At the PBEsol level, S4WZr [P-6m2] (-1% biaxial strain in the (0001) plane) (remark: doubtful: the average over energy may be far from the value at the Fermi level itself, and can even change the other way) shows an electronic DOS in a window of about ±0.2 eV centered on the Fermi energy of 0.174 states/eV per atom. At the PBE level, Al2CuRh [P4mm] shows a mass per unit volume of 6.517 g/cm^3, an average nearest-neighbor distance of 2.535 Å, a lattice constant a of 3.261 Å, a cell length c of 5.283 Å and a mean bond length between the Rh site and its 10 nearest neighbours of 2.658 Å. According to PBEsol, GeO4Ti [Cmmm] has a lattice constant a of 6.409 Å, a b lattice parameter of 6.440 Å, a cell length c of 2.899 Å, a mass per unit volume of 5.121 g/cm^3 and an average nearest-neighbor distance of 1.916 Å. At the PBE level, ordered RuCl1.5Br1.5 [Amm2] (+2.4% biaxial strain in the (001) plane, other dimensions held) shows a calculated E_gap of 0.00 eV. According to r2SCAN, Ca2Ir2O5 [Pbam] (on the lattice of Ca2Co2O5) has an average nearest-neighbor distance of 2.016 Å and a mean bond length between the Ir site and its 5 nearest neighbours of 2.003 Å. According to PBE+U, SrMnGe2O7 [Cmcm] has a net magnetic moment μ of 0.00 μB/atom. At the MACE-MPA-0 (machine-learned potential) level, AlIn2NP2 [P3m1] shows a V/N of 20.8 Å3/atom. At the LDA level, zinc-blende AlP (+3.6% uniaxial strain along [110], other dimensions held) (remark: doubtful: the result may have an error that comes from the set-up or the analysis) shows an electron band mass of 0.34 m0. According to PBE, Pb3Se2Te [C2/c] has a mass per unit volume of 7.930 g/cm^3, an average nearest-neighbor distance of 3.111 Å, a lattice constant a of 7.740 Å, a b lattice parameter of 13.45 Å, a cell length c of 7.745 Å and a β angle of the conventional unit cell of 109.5 degrees. According to PBE+D3, ordered Hg0.8Zn0.2S [R3m] has a V/N of 24.7 Å3/atom. At the GLLB-SC level, ordered Ga0.75Al0.25P0.25As0.75 [Amm2] shows an electron band mass of 0.08 m0. According to MACE-MPA-0 (machine-learned potential), CdPTe3 [C2/m] (remark: doubtful: it includes the strain energy of another functional's geometry) has a ΔEf of -0.08 eV per atom. According to PBEsol, GeO8Si2Zr [C2/m] (+1.6% biaxial strain in the (001) plane) has a V/N of 9.6 Å3/atom. At the r2SCAN+D3(BJ) level, BiSbSeTe2 [C2/m] (+1.6% biaxial strain in the (100) plane) shows a V/N of 32.4 Å3/atom. At the GFN1-xTB (tight binding) level, anatase TiO2 [I41/amd] (-1.5% biaxial strain in the (001) plane) shows a V/N of 10.1 Å3/atom. Experiment gives unstrained TiO2 (I41/amd) a volume of 12.01 Å³/atom (diffraction). At the PBEsol level, Ba2O6PbTi [Amm2] shows a V/N of 14.5 Å3/atom. According to PBE, ordered Cs0.5Li0.5TaO3 [Amm2] (remark: without LO-TO splitting) has a highest-frequency Γ mode without LO–TO splitting of 824 1/cm. At the GLLB-SC level, ordered WS0.5Se0.5Te [P3m1] (-3% biaxial strain in the (0001) plane) shows a calculated minimum direct band gap of 1.621 eV. According to r2SCAN, ordered HgS0.5Te0.5 [P4/nmm] (at 3 GPa) has an electronic DOS in a window of about ±0.2 eV centered on the Fermi energy of 0.441 states/eV per atom. At the PBEsol level, BrIn2Sb [Cm] (remark: doubtful: it includes the strain energy of another functional's geometry) shows a ΔEf of -0.22 eV per atom. According to PBEsol, MoN2Ti [C2/m] (+1.6% biaxial strain in the (100) plane) has an electronic DOS in a window of about ±0.4 eV centered on the Fermi energy of 0.354 states/eV per atom, a strain energy per atom of 10.48 meV atom⁻¹ and an average in-plane stress (tensile positive) of 10.85 GPa. According to MS2, Lu2O7Si2 [Fd-3m] (+1% uniaxial strain along [110]) (remark: doubtful) has a mh* (harmonic average over directions) of 1.329 m0. According to rSCAN, LaO6Sc2Y [I-42m] has a calculated E_gap of 3.75 eV. At the PBEsol level, Ta2CrSi6 [C222] shows a V/N of 13.5 Å3/atom.